Calculations on ZnS (P3m1) (-1% biaxial strain in the (11-20) plane) with r2SCAN+rVV10 yield an atomic volume of 19 Å^3/atom. When unstrained ZnS (8-layer polytype, P63mc) is measured, the volume is 19.71 Å³/atom (diffraction).